First-principles data

optB86b-vdW predicts that alpha-MnSO4 (-3.6% biaxial strain in the (001) plane) has a maximum atom-resolved spin moment of 4.530 μ_B. Experimentally, unstrained MnSO4 (Cmcm) has an ordered moment of 4.8 μB (for Mn, 4.2 K, neutron powder diffraction).